Relaxed structures from a DFT study of InGaZnO4 (R3m) with W on 4% of the Ga sites (4.9×10²⁰ cm⁻³); crystal with Ga and Zn in separate layers, periodic array of neutral dopants, at the undoped r2SCAN lattice

They can include metastable forms, forms that only their symmetry keeps from distorting, and reference structures, such as a clean host or a free molecule. Many lattices were held, and may come from another functional.

A doped cell (24 Ga, 25 In, 100 O, 1 W and 25 Zn atoms, net moment 1.6 μB), relaxed in r2SCAN on the undoped crystal's lattice:
175
Lattice="0 -9.557 -8.5883 8.2766 -4.7785 8.5883 -8.2766 -4.7785 8.5883" pbc="T T T"
Ga 1.694 -10.559 -6.062
W -1.893 -10.376 -6.065
O 0.006 -9.685 -6.084
Ga -0.009 -7.689 -6.058
O -1.7 -10.487 -4.083
O 1.654 -10.52 -4.099
O -0.01 -7.693 -4.124
In 4.971 -12.42 -3.062
In 1.661 -6.696 -3.052
In -4.968 -12.425 -3.038
In -1.649 -12.439 -2.996
In 1.666 -12.43 -3.034
In 0.016 -9.555 -2.996
In 3.315 -9.561 -3.037
In -1.655 -6.687 -3.038
In 0.01 -3.828 -3.05
In -3.353 -9.533 -2.929
O -3.317 -11.469 -1.969
O -0.007 -11.464 -1.976
O 3.318 -11.475 -1.975
O -1.658 -8.596 -1.969
O 1.663 -8.595 -1.976
O 0.006 -5.747 -1.996
Zn 4.86 -14.275 -0.102
Zn -3.321 -11.475 0.009
Zn -0.004 -11.466 0.002
Zn 3.294 -11.446 -0.014
Zn -1.654 -8.589 0.009
Zn 1.657 -8.592 -0.007
Zn 0.011 -5.733 -0.023
Zn -1.624 -2.885 -0.044
O -4.977 -12.439 0.55
O -1.658 -12.428 0.548
O -3.314 -9.555 0.54
O 0.002 -9.553 0.548
O -1.648 -6.673 0.55
O 1.663 -6.682 0.548
O 0.019 -3.818 0.541
O 1.657 -12.425 0.562
O 4.952 -12.418 0.585
O 3.312 -9.545 0.554
Ga -3.312 -15.298 2.519
Ga -0.039 -15.301 2.529
Ga 3.173 -15.344 2.548
O -4.964 -14.348 2.505
O -1.671 -14.333 2.501
O 1.597 -14.328 2.519
O 4.788 -14.233 2.55
Ga -4.974 -12.434 2.522
Ga -1.666 -12.422 2.524
Ga 1.636 -12.413 2.533
Ga 4.943 -12.278 2.547
O -6.638 -11.493 2.505
O -3.321 -11.469 2.491
O -0.013 -11.461 2.502
O 3.275 -11.422 2.519
O 6.637 -11.445 2.515
Ga -6.622 -9.572 2.521
Ga -3.314 -9.555 2.517
Ga -0.007 -9.549 2.524
Ga 3.299 -9.518 2.529
Ga 6.634 -9.535 2.524
O -4.97 -8.599 2.489
O -1.66 -8.592 2.491
O 1.645 -8.589 2.501
O 4.971 -8.6 2.507
Ga -4.954 -6.682 2.521
Ga -1.65 -6.678 2.522
Ga 1.66 -6.685 2.519
Ga 4.976 -6.693 2.517
O -3.298 -5.707 2.505
O 0.011 -5.73 2.505
O 3.322 -5.746 2.512
Ga -3.277 -3.793 2.53
Ga 0.059 -3.833 2.527
Ga 3.345 -3.843 2.519
O 1.702 -2.894 2.506
O -1.541 -2.808 2.504
O -3.31 -15.292 4.476
O -0.016 -15.3 4.484
O 3.305 -15.283 4.489
O -4.965 -12.432 4.472
O -1.658 -12.427 4.474
O 1.656 -12.424 4.48
O 4.956 -12.423 4.489
O -6.615 -9.569 4.468
O -3.306 -9.56 4.467
O 0.001 -9.553 4.474
O 6.623 -9.556 4.48
O 3.31 -9.539 4.484
O -4.952 -6.69 4.468
O -1.648 -6.687 4.472
O 1.656 -6.69 4.476
O 4.972 -6.695 4.474
O -3.275 -3.79 4.464
O 0.006 -3.818 4.489
O 3.32 -3.828 4.476
In -3.309 -11.47 5.545
In -0.006 -11.465 5.546
In -4.956 -8.607 5.54
In -1.653 -8.602 5.545
In -6.612 -5.741 5.539
In -3.302 -5.736 5.536
In 3.31 -5.741 5.527
In 6.63 -5.739 5.521
In -0.002 -17.207 5.551
In -1.662 -14.338 5.558
In 1.633 -14.334 5.561
In 3.298 -11.45 5.561
In 1.654 -8.595 5.558
In 4.969 -8.597 5.551
In 0.005 -5.736 5.551
O -1.658 -16.259 6.619
O 1.65 -16.251 6.615
O -3.313 -13.381 6.607
O -0.01 -13.376 6.609
O 3.274 -13.358 6.634
O -4.963 -10.517 6.597
O -1.656 -10.512 6.602
O 1.647 -10.506 6.609
O 4.967 -10.506 6.615
O -6.61 -7.652 6.594
O -3.305 -7.646 6.597
O 0 -7.643 6.607
O 3.32 -7.637 6.619
O 6.634 -7.64 6.599
O -4.952 -4.777 6.593
O -1.657 -4.789 6.613
O 1.665 -4.781 6.613
O 4.967 -4.779 6.577
Zn -8.246 -4.796 8.544
Zn -1.653 -16.251 8.581
Zn 1.643 -16.262 8.586
Zn -3.306 -13.38 8.573
Zn -0.001 -13.381 8.576
Zn 3.296 -13.371 8.609
Zn -4.955 -10.521 8.563
Zn -1.651 -10.515 8.569
Zn 1.655 -10.512 8.576
Zn 4.973 -10.495 8.586
Zn -6.59 -7.664 8.558
Zn -3.298 -7.651 8.563
Zn 0.002 -7.65 8.573
Zn 3.315 -7.645 8.581
Zn -4.962 -4.789 8.566
Zn -1.663 -4.784 8.582
Zn 1.628 -4.775 8.574
O 1.646 -14.354 9.142
O -1.654 -14.342 9.14
O -3.302 -11.471 9.137
O 0.003 -11.47 9.136
O 3.322 -11.451 9.142
O -4.942 -8.615 9.133
O -1.649 -8.607 9.137
O 1.662 -8.6 9.14
O -6.616 -5.754 9.129
O -3.314 -5.745 9.136
O -0.01 -5.742 9.142
O 6.557 -5.697 9.111
O -0.015 -17.252 9.166
O 5.001 -8.564 9.166
O 3.298 -5.725 9.173
O 0.009 -13.378 11.094
Ga 0.006 -11.472 11.105
O -1.648 -10.517 11.099
O 1.658 -10.521 11.094
Ga -1.647 -8.609 11.105
Ga 1.643 -8.623 11.112
O 0.002 -7.651 11.096
O 3.298 -7.671 11.103
O -3.295 -7.649 11.101
O 0.01 -11.474 13.059
O -1.648 -8.604 13.062
O 1.656 -8.603 13.068
O 0.001 -9.571 15.187

A doped cell (24 Ga, 25 In, 100 O, 1 W and 25 Zn atoms, net moment 2 μB), relaxed in r2SCAN on the undoped crystal's lattice:
175
Lattice="0 -9.557 -8.5883 8.2766 -4.7785 8.5883 -8.2766 -4.7785 8.5883" pbc="T T T"
W -1.655 -10.513 -6.068
Ga 1.715 -10.532 -6.053
O 0.014 -9.549 -6.068
Ga 0.014 -7.584 -6.053
O 1.646 -10.507 -4.114
O 0 -7.656 -4.114
O -1.655 -10.513 -4.014
In 4.968 -12.421 -3.054
In 0.004 -3.823 -3.054
In -4.971 -12.427 -3.036
In -1.655 -12.441 -2.974
In 1.66 -12.427 -3.036
In 3.318 -9.555 -3.039
In -3.325 -9.549 -2.974
In 0.015 -9.549 -2.974
In -1.655 -6.684 -3.036
In 1.661 -6.684 -3.039
O -3.329 -11.479 -1.961
O 0.018 -11.479 -1.961
O 3.314 -11.468 -1.982
O -1.655 -8.581 -1.961
O 1.669 -8.593 -1.972
O 0.002 -5.731 -1.982
Zn -3.317 -11.472 0.009
Zn 0.006 -11.472 0.009
Zn 3.308 -11.464 -0.016
Zn -1.655 -8.595 0.009
Zn 1.661 -8.598 -0.002
Zn 0.003 -5.739 -0.016
O -1.655 -12.428 0.549
O -3.314 -9.555 0.549
O 0.003 -9.555 0.549
O -4.976 -12.43 0.558
O 1.666 -12.43 0.558
O 4.965 -12.433 0.575
O 3.316 -9.558 0.551
O -1.655 -6.678 0.558
O 1.657 -6.685 0.551
O -0.009 -3.819 0.575
Ga -3.298 -15.296 2.522
Ga -0.013 -15.296 2.522
Ga 3.251 -15.31 2.535
O -4.946 -14.332 2.514
O -1.655 -14.335 2.498
O 1.636 -14.332 2.514
O 4.952 -14.327 2.521
Ga -4.958 -12.42 2.527
Ga -1.655 -12.424 2.524
Ga 1.648 -12.42 2.527
Ga 4.952 -12.363 2.535
O -6.609 -11.453 2.514
O -3.308 -11.467 2.498
O -0.002 -11.467 2.498
O 3.298 -11.453 2.514
O 6.621 -11.453 2.508
Ga -3.311 -9.557 2.524
Ga 0 -9.557 2.524
Ga -6.619 -9.543 2.522
Ga 3.308 -9.543 2.522
Ga 6.621 -9.538 2.52
O -4.965 -8.602 2.498
O -1.655 -8.604 2.498
O 1.654 -8.602 2.498
O 4.965 -8.597 2.507
Ga -4.976 -6.699 2.522
Ga -1.655 -6.699 2.527
Ga 1.666 -6.699 2.522
Ga 4.969 -6.688 2.516
O -3.318 -5.753 2.514
O 0.007 -5.753 2.514
O 3.314 -5.738 2.507
Ga -3.357 -3.865 2.535
Ga 0.046 -3.865 2.535
Ga 3.327 -3.832 2.52
O -1.655 -2.884 2.521
O 1.668 -2.875 2.508
O -3.306 -15.291 4.476
O -0.005 -15.291 4.476
O 3.32 -15.286 4.474
O -4.966 -12.424 4.476
O -1.655 -12.426 4.474
O 1.655 -12.424 4.476
O 4.966 -12.435 4.474
O -6.618 -9.553 4.476
O -3.313 -9.556 4.474
O 0.002 -9.556 4.474
O 3.308 -9.553 4.476
O 6.621 -9.561 4.472
O -4.968 -6.694 4.476
O -1.655 -6.69 4.476
O 1.657 -6.694 4.476
O 4.965 -6.69 4.471
O -3.301 -3.818 4.474
O -0.01 -3.818 4.474
O 3.307 -3.821 4.472
In -0.002 -17.199 5.534
In 1.648 -14.334 5.549
In -3.308 -11.467 5.547
In -0.002 -11.467 5.547
In 3.305 -11.463 5.549
In -1.655 -8.604 5.547
In 4.962 -8.601 5.534
In -6.619 -5.738 5.534
In -3.313 -5.742 5.549
In 0.002 -5.742 5.549
In 3.309 -5.738 5.534
In 6.621 -5.734 5.531
In -1.655 -14.335 5.556
In -4.966 -8.602 5.556
In 1.655 -8.602 5.556
O -1.655 -16.254 6.613
O 1.652 -16.246 6.606
O -3.309 -13.379 6.606
O -0.002 -13.379 6.606
O 3.297 -13.372 6.616
O -4.964 -10.512 6.606
O -1.655 -10.513 6.604
O 1.653 -10.512 6.606
O 4.964 -10.51 6.606
O 6.621 -7.653 6.582
O -6.628 -7.642 6.613
O -3.31 -7.648 6.606
O 0 -7.648 6.606
O 3.317 -7.642 6.613
O -4.967 -4.782 6.606
O -1.655 -4.795 6.616
O 1.657 -4.782 6.606
O 4.96 -4.775 6.582
Zn 6.621 -7.684 8.523
Zn 4.933 -4.759 8.523
Zn -1.655 -16.246 8.575
Zn 1.658 -16.242 8.573
Zn -3.309 -13.377 8.573
Zn -0.002 -13.377 8.573
Zn 3.305 -13.377 8.586
Zn -4.963 -10.513 8.573
Zn -1.655 -10.513 8.571
Zn 1.652 -10.513 8.573
Zn 4.963 -10.517 8.573
Zn -6.621 -7.646 8.575
Zn -3.309 -7.648 8.573
Zn -0.001 -7.648 8.573
Zn 3.31 -7.646 8.575
Zn -4.961 -4.779 8.573
Zn -1.655 -4.785 8.586
Zn 1.65 -4.779 8.573
O 6.621 -5.734 9.029
O -1.655 -14.337 9.139
O 1.65 -14.336 9.139
O -3.309 -11.468 9.136
O -0.001 -11.468 9.136
O 3.309 -11.463 9.139
O -4.968 -8.6 9.139
O -1.655 -8.603 9.136
O 1.657 -8.6 9.139
O -3.314 -5.739 9.139
O 0.003 -5.739 9.139
O 0.001 -17.212 9.163
O 4.975 -8.598 9.163
O -6.629 -5.728 9.163
O 3.318 -5.728 9.163
O 0.001 -13.375 11.095
Ga -0.003 -11.467 11.104
O -1.655 -10.513 11.094
O 1.652 -10.516 11.095
Ga -1.655 -8.605 11.104
Ga 1.639 -8.611 11.109
O 3.298 -7.653 11.097
O -3.306 -7.647 11.095
O -0.005 -7.647 11.095
O 0.001 -11.469 13.059
O -1.655 -8.6 13.059
O 1.659 -8.599 13.06
O 0.006 -9.554 15.17
Zn 0.033 -9.538 17.111
